Simulation summary

Crystal & Symmetry & System & Method & Remark & Result & experiment \\
\hline
GdBeSi & P63/mmc & - & DFT (r2SCAN) & - & G 80.8 GPa; elastic modulus (E) 189 GPa & - \\
MgV3O6 & R3 & - & r2SCAN+rVV10 & - & heat of formation -2.77 eV atom⁻¹ & - \\
LiYSb2 & P4/nmm & NSP calculation & DFT (r2SCAN) & - & computed bandgap energy 0.00 eV & - \\
K2HfCl6 & Fm-3m & - & HSEsol & - & computed Eg (direct) 5.33 eV; density 3.15 g/cm^3; energy relative to the most stable decomposition products 15 meV/atom & - \\
Li2MgMnF6 & Pc & - & DFT-PBE & - & volume per atom 11.0 Å³ per atom & - \\
HgCdSe2 & P-4m2 & - & r2SCAN+rVV10 & - & G 13 GPa; elastic modulus (E) 37 GPa & - \\
ScFe2Ga & I4/mmm & - & DFT (r2SCAN) & - & maximum local moment m_max 2.75 Bohr magnetons; saturation magnetization 0.00 T; abs(P(EF)) 0.0 %; energy change from FM to the most stable non-FM ordering -64 meV per magnetic atom & - \\
K2NiAs2 & Cmcm & - & DFT (r2SCAN) & - & density 3.73 g/cm^3; cohesive energy 2.77 eV atom⁻¹; total DOS at the Fermi energy 0.428 per eV per atom & - \\
TlOsCl6 & F-43m & - & DFT (r2SCAN) & - & density 4.28 g/cm^3; energy relative to the most stable decomposition products -56 meV/atom; cohesive energy 3.07 eV atom⁻¹ & - \\
V5Mo3MnSn & Cm & - & DFT-PBE & - & volume per atom 14.5 Å³ per atom & - \\
Ca2NpF8 & I4/mmm & - & DFT (r2SCAN) & - & bulk elastic modulus 63 GPa & - \\
CeRh & Pm-3m & - & DFT-PBE & - & volume per atom 21.2 Å³ per atom & - \\
Cr3F7 & Cmcm & - & r2SCAN+U & - & maximum local moment m_max 2.95 Bohr magnetons; saturation magnetization 0.00 T; energy change from FM to the most stable non-FM ordering -42 meV per magnetic atom & - \\
YTiSi & P4/nmm & - & r2SCAN+rVV10 & - & volume per atom 20.5 Å³ per atom & - \\
Ca2NiTcO6 & P2_1/c & - & r2SCAN+U & - & heat of formation -2.32 eV atom⁻¹ & - \\
Ti2CBi2 & P6_3/mmc & - & DFT (r2SCAN) & - & heat of formation -0.53 eV atom⁻¹ & - \\
GdCrB4 & Cmmm & - & DFT (r2SCAN) & - & maximum local moment m_max 6.95 Bohr magnetons; saturation magnetization 0.00 T; abs(P(EF)) 0.0 %; energy change from FM to the most stable non-FM ordering -130 meV per magnetic atom & - \\
Ba2GaO3Cl & P4/nmm & - & r2SCAN+rVV10 & - & magnetic moment per atom 0.00 μ_B/atom & - \\
KCdBr3 & R-3 & - & G0W0@r2SCAN & - & computed minimum direct gap minus fundamental gap from G0W0, excluding exciton binding 0.06 eV & - \\
NaAuO2 & C2/c & - & DFT (r2SCAN) & - & volume per atom 15.2 Å³ per atom & - \\
Pb2Mg5Se7 & R-3m & - & hybrid DFT (HSE06) & - & computed Eg (direct) 1.82 eV & - \\
VMoO5 & P4/n & - & DFT (r2SCAN) & - & volume per atom 13.4 Å³ per atom & volume = 13.30 Å³/atom (diffraction) \\
NaEuS2 & R-3m & - & DFT (r2SCAN) & - & density 4.17 g/cm^3; cohesive energy 4.09 eV atom⁻¹; total DOS at the Fermi energy 0.63 per eV per atom & - \\
AgMnF3 & R3m & - & r2SCAN+U & - & computed Eg (direct) 1.66 eV & - \\
C20Sb3O2F5 & P-1 & - & r2SCAN+rVV10 & - & computed bandgap energy 0.00 eV & - \\
Mg4NiO4(OH)2 & P-3m1 & - & r2SCAN+U+rVV10 & the magnetic order is undecided & maximum local moment m_max 1.70 Bohr magnetons; saturation magnetization 0.21 T; energy change from FM to the most stable non-FM ordering 0.0 meV per magnetic atom & - \\
Ti2NiC2 & I4/mmm & - & DFT (r2SCAN) & - & volume per atom 10.8 Å³ per atom & - \\
Hg3Re2O8 & P-1 & NSP calculation & r2SCAN+rVV10 & - & density 7.85 g/cm^3; cohesive energy 4.46 eV atom⁻¹ & - \\
Fe(OH)3·H2O & Pc & - & r2SCAN+U+rVV10 & - & maximum local moment m_max 4.00 Bohr magnetons; saturation magnetization 0.00 T; energy change from FM to the most stable non-FM ordering -116 meV per magnetic atom & - \\
CrTiSiO5 & C2/c & - & a study of an altermagnet's splitting in HSE06 (with r2SCAN+U's k-mesh correction) & from a coarse k-mesh & HSE06-calculated average altermagnetic (AM) splitting of opposite-spin bands 0.200 eV & - \\
LiScS2 & P4/mmm & - & DFT (r2SCAN) & - & density 2.76 g/cm^3; energy relative to the most stable decomposition products 112 meV/atom; cohesive energy 4.79 eV atom⁻¹ & - \\
CrPSe3 & P-1 & - & r2SCAN+rVV10 & - & computed bandgap energy 0.32 eV & - \\